Calculated properties

| crystal | symmetry | case | theory | remark | result | measured |
|---|---|---|---|---|---|---|
| Cd6S2SeTe3 | P3m1 | neutral S vacancy (site 2 of 2), 36-atom cell | r2SCAN+D3(BJ) | - | computed maximum bandgap in the neighbourhood of the Fermi energy 0.668 eV; computed electronic gap between occupied and empty levels 0.668 eV | - |
| Bi2Sb4S4Te5 | - | Sn_Bi (next to 2 S and 4 Te) in a sheet, site fraction 1/4 | HSE06 | - | computed maximum bandgap in the neighbourhood of the Fermi energy 0.601 eV; computed electronic gap between occupied and empty levels 0.117 eV; maximum local spin moment 0.144 μB | - |
| CaCrF6 | No. 148 | V_Ca^0, 32-atom simulation cell | r2SCAN | doubtful | computed maximum bandgap in the neighbourhood of the Fermi energy 1.482 eV | - |
| Cd4HgS4Se | No. 1 | Bi_S (site 4 of 4), site fraction 1/12 | HSE06 | - | computed maximum bandgap in the neighbourhood of the Fermi energy 0.495 eV; computed electronic gap between occupied and empty levels 0.495 eV; net magnetic moment of the simulation cell (spin only) 1 μB; maximum local spin moment 0.281 μB | - |
| MnSb2O6 | P-31m | Bi substituting for Sb, 16.7% Bi | r2SCANh | - | computed maximum bandgap in the neighbourhood of the Fermi energy 1.452 eV; computed electronic gap between occupied and empty levels 1.452 eV; net magnetic moment of the simulation cell (spin only) 15 μB; maximum local spin moment 4.503 μB | MnSb2O6 (P321): band gap = 1.78 eV (nanostructure, photoacoustic spectroscopy) |
| Hg2Zn5S6Se | Cm | N substituting for S (site 1 of 6), 16.7% N | r2SCAN | - | computed maximum bandgap in the neighbourhood of the Fermi energy 1.052 eV; computed electronic gap between occupied and empty levels 0.000 eV | - |
| Mg2Ga10B3N3P12 | Cm | far pair | HSE06 | - | computed maximum bandgap in the neighbourhood of the Fermi energy 1.143 eV; computed electronic gap between occupied and empty levels 0.000 eV; maximum local spin moment 0.051 μB | - |
| BaCaRu2O8 | R-3 | - | HSE06 | - | computed maximum bandgap in the neighbourhood of the Fermi energy 2.417 eV; computed electronic gap between occupied and empty levels 2.417 eV; maximum local spin moment 0.953 μB | - |
| CsAu3S2 | P-3m1 | Cl substituting for S, 1 in 12 | B3LYP | - | computed maximum bandgap in the neighbourhood of the Fermi energy 1.701 eV; computed electronic gap between occupied and empty levels 1.206 eV; net magnetic moment of the simulation cell (spin only) 1 μB; maximum local spin moment 0.184 μB | - |
| zincblende magnesium selenide | - | Ni_Mg, site fraction 1/27 | DD-r2SCANH | doubtful | computed maximum bandgap in the neighbourhood of the Fermi energy 3.415 eV; computed electronic gap between occupied and empty levels 3.415 eV | undoped MgSe (zincblende, F-43m): band gap = 4.0 eV |
| YBiO3 | No. 161 | Si_Bi, site fraction 1/6 | PBEsol | - | computed maximum bandgap in the neighbourhood of the Fermi energy 1.073 eV; computed electronic gap between occupied and empty levels 1.073 eV | YBiO3 (defective fluorite-type cubic, Fm-3m): smallest direct gap = 3.6 eV (film, spectroscopic ellipsometry and optical transmission) |
| lanthanum pyrosilicate (La2Si2O7) | No. 1 | - | HSEsol | - | computed maximum bandgap in the neighbourhood of the Fermi energy 6.201 eV; computed electronic gap between occupied and empty levels 6.201 eV | - |
| barium dioxide (BaO2) | No. 64 | - | DD-RSH-CAM | - | computed maximum bandgap in the neighbourhood of the Fermi energy 6.253 eV; computed electronic gap between occupied and empty levels 6.253 eV | - |
| Cs2IrF2Br4 | No. 12 | Al_Ir, site fraction 1/4 | vdW-DF-C09 | - | computed maximum bandgap in the neighbourhood of the Fermi energy 1.434 eV; computed electronic gap between occupied and empty levels 0.000 eV | - |
| Ge11Si | No. 5 | - | B1WC | doubtful: the step to a band edge, which was taken from another method's bands, may not hold here | computed maximum bandgap in the neighbourhood of the Fermi energy 0.921 eV; computed electronic gap between occupied and empty levels 0.921 eV | - |
| Rb4AuICl2 | No. 10 | - | RS-DDH | - | computed maximum bandgap in the neighbourhood of the Fermi energy 5.051 eV; computed electronic gap between occupied and empty levels 5.051 eV | - |
| Eu3B2O6 | No. 167 | V_B^0, 44-atom simulation cell | PBEsol | - | computed maximum bandgap in the neighbourhood of the Fermi energy 0.781 eV; computed electronic gap between occupied and empty levels 0.000 eV | - |
| In3GaTe2Se2 | No. 6 | - | HSE06+D3(BJ) | - | computed maximum bandgap in the neighbourhood of the Fermi energy 0.922 eV; computed electronic gap between occupied and empty levels 0.922 eV | - |
| RbSn2Br5 | No. 69 | Na_Rb, site fraction 1/4 | HSE06 | - | computed maximum bandgap in the neighbourhood of the Fermi energy 3.156 eV; computed electronic gap between occupied and empty levels 3.156 eV | undoped RbSn2Br5 (I4/mcm): optical gap = 3.2 eV (powder, optical spectroscopy) |
| Na2TlSbI6 | R3 | neutral I vacancy (site 2 of 2), 30-atom cell | HSE06 | - | computed maximum bandgap in the neighbourhood of the Fermi energy 1.537 eV; computed electronic gap between occupied and empty levels 1.537 eV; net magnetic moment of the simulation cell (spin only) 1 μB; maximum local spin moment 0.544 μB | - |
| YSiTe3 | P-31m | - | TASK | - | computed maximum bandgap in the neighbourhood of the Fermi energy 1.733 eV; computed electronic gap between occupied and empty levels 1.733 eV | - |
| Sc3GaO6 | Cmc21 | - | r2SCAN | - | computed maximum bandgap in the neighbourhood of the Fermi energy 4.560 eV; computed electronic gap between occupied and empty levels 4.560 eV | - |
| Ag3SbF12 | No. 2 | F_i^0, 32-atom simulation cell | HSE06 | - | computed maximum bandgap in the neighbourhood of the Fermi energy 0.655 eV; computed electronic gap between occupied and empty levels 0.655 eV; net magnetic moment of the simulation cell (spin only) 1 μB; maximum local spin moment 0.665 μB | - |
| beta-YPS | - | Ag_Y, 16.7% Ag substitution | DD-RSH-CAM | doubtful | computed maximum bandgap in the neighbourhood of the Fermi energy 4.386 eV | - |